DFT results

alpha-CF4 (under an applied pressure of 6 GPa) was studied in SevenNet-0+D3(BJ) (machine-learned potential), where its mean atomic volume equals 10.4 Å^3/atom. In experiments on CF4 (C2/c) at ambient pressure, the volume is 13.28 Å³/atom (diffraction).

Within MACE-MPA-0 (machine-learned potential), Cr2TaNbC4 [P2/m] is found to have a mean atomic volume of 9.8 Å^3/atom.